Computed values

Zn2Cd3MgSe6 (space group Cm, No. 8) | PET-OMat-S (machine-learned potential) | volume per atom: 27.3 Å^3/atom
Cs4Mg2Cd2Sb3As (space group Fmm2), at 0.5 GPa | DFT (r2SCAN) | volume per atom: 34.7 Å^3/atom
CoPbNaH6 (space group F-43m, No. 216) | SCAN | volume per atom: 10.3 Å^3/atom
ZrGeO4 (zirconium orthogermanate) (space group P4/nbm, No. 125), -1% equibiaxial strain in (001) | hybrid DFT (HSE06) | volume per atom: 10.1 Å^3/atom [lab value: unstrained ZrGeO4 (I41/a): volume 10.41 Å³/atom (diffraction)]
In3GaAs4 (space group R-3m) | DFT (r2SCAN) | volume per atom: 22.0 Å^3/atom
LiAgSc2 (space group Cmcm, No. 63) | DFT (r2SCAN) | volume per atom: 20.2 Å^3/atom
InAgAuCu (space group F-43m, No. 216) | BLYP | volume per atom: 19.1 Å^3/atom
Pt5Co2Ge3Si5 (space group R3m, No. 160) | GAM | volume per atom: 16.0 Å^3/atom
HfSrTeO6 (space group P312, No. 149) | DFT (r2SCAN) | volume per atom: 14.7 Å^3/atom
AgLiRb2Br2Cl2 (space group Pmm2, No. 25) | DFT (PBEsol) | volume per atom: 29.1 Å^3/atom
Nb2Mo5 (space group C2/m), -1.5% biaxial strain in the (001) plane | DFT (PBEsol) | volume per atom: 15.6 Å^3/atom
SnS2 (stannic sulfide) (space group R-3m, No. 166), at 2 gigapascals | vdW-DF2 | volume per atom: 24.5 Å^3/atom
KNbO3 (space group P4mm), +2% biaxial strain in the (110) plane | hybrid DFT (HSE06) | volume per atom: 13.3 Å^3/atom [lab value: unstrained KNbO3 (P4mm): volume 12.98 Å³/atom (diffraction)]
FeIr2Zn (space group P4/mmm) | vdW-DF-cx (remark: not the ground state) | volume per atom: 13.2 Å^3/atom
Au4CoRu4 (space group I4/mmm, No. 139), -2.4% equibiaxial strain in (100) | DFT (PBEsol) | volume per atom: 14.5 Å^3/atom
CrZr4C2N3 (space group I4mm, No. 107) | MACE-MPA-0 (machine-learned potential) (remark: not the ground state) | volume per atom: 11.8 Å^3/atom
In2ZnRh4Fe (space group P4/mmm, No. 123) | rVV10 | volume per atom: 15.6 Å^3/atom
HfGe3O8 (space group Cc, No. 9) | DFT (PBEsol) | volume per atom: 10.0 Å^3/atom
CdCu4Sc (space group F-43m, No. 216) | MACE-MPA-0 (machine-learned potential) | volume per atom: 14.8 Å^3/atom
VNbI6 (space group P-31m, No. 162) | DFT (LDA) (remark: doubtful) | volume per atom: 32.2 Å^3/atom
CuTiB (space group R3m, No. 160) | PET-OMat-S (machine-learned potential) | volume per atom: 11.7 Å^3/atom
Mo13Nb3 (space group Amm2, No. 38), at 5 gigapascals | HISS | volume per atom: 15.4 Å^3/atom
In4NP2Sb (space group P3m1, No. 156), P3m1 configuration, 20% heteroatomic pairs | MACE-MPA-0 (machine-learned potential) | volume per atom: 25.9 Å^3/atom
C5As4 (space group R3c) | HSE06+D3(BJ) | volume per atom: 21.3 Å^3/atom